Calculated properties

[GGA-PBE] LuNbO4 (space group P-4m2): calculated direct band gap = 2.130 eV
[HSE06@PBE] trigonal ordered Mg0.25Zn0.75O (space group P3m1, no. 156), +2% (0001) biaxial strain, out-of-plane dimension fixed: calculated direct band gap = 2.902 eV [measured: Mg0.25Zn0.75O (alloy, P63mc): band gap = 3.83 eV (film, optical absorption)]
[GW (G₀W₀@PBE)] 2H-AlN, under biaxial strain of +1.5% in the (0001) plane: calculated direct band gap = 5.161 eV [measured: unstrained AlN (P63mc): band gap = 6.1 eV]
[HSE06@PBE] orthorhombic Ba2OI2 (space group Ibam, no. 72), under biaxial strain of -2.25% in the (001) plane: calculated direct band gap = 4.421 eV
[GW (G₀W₀@PBE)] zinc-blende CaS: calculated direct band gap = 5.165 eV [measured: CaS (NaCl type, Fm-3m): smallest direct gap = 5.34 eV (single crystal, 2 K, direct gap at X point)]
[HSE06@PBE] trigonal sodium palladium carbide (Na2PdC2) (space group P-3m1, no. 164), at 10 gigapascals: calculated direct band gap = 1.788 eV [measured: Na2PdC2 (P-3m1) at ambient pressure: smallest direct gap = 2.09 eV (powder, diffuse reflectance)]
[r²SCAN] PbPSe3, sheet: calculated direct band gap = 1.979 eV
[HSE] trigonal ordered Ge0.625Si0.375 (space group P3m1, no. 156), -1% [11-20] uniaxial strain (remark: doubtful: the step to a band edge, which was taken from another method's bands, may not hold here): calculated direct band gap = 0.892 eV
[DFT-LDA] trigonal GeCSi2O8 (space group P3, no. 143), at 15 gigapascals: calculated direct band gap = 4.500 eV
[HSE06@PBE] La2GeBr2, 2D sheet, isotropic in-plane strain of +0.8%: calculated direct band gap = 0.963 eV
[GW (G₀W₀@PBE)] TaNb3N4 (space group C2): calculated direct band gap = 0.938 eV
[GGA-PBE] orthorhombic ordered Li4Si0.5Ge0.5O4 (space group Amm2, no. 38): calculated direct band gap = 4.633 eV